DFT results

crystal; symmetry; system; method; result; expt.
Ge₂As₂Te₅; P-3m1, trigonal; (0001)-plane biaxial strain: -1.2%; DFT-LDA; lowest optical phonon frequency at Γ (imaginary shown as negative) -26.94 cm⁻¹; -
Sc₂O₃; R-3c, rhombohedral; -; hybrid DFT (HSE06); theoretical minimum direct band gap 6.108 eV; Sc2O3 (Ia-3): optical gap 5.65 eV (polycrystal, Tauc analysis of the UV absorption edge)